First-principles data

NpFe2 (space group Fd-3m, cubic) was studied in r2SCAN (remark: doubtful: the run may have ended in a false, metastable or unconverged electronic or spin state), where its volume equals 15.2 Å³ per atom. Experiment gives it a volume of 15.19 Å³/atom (diffraction).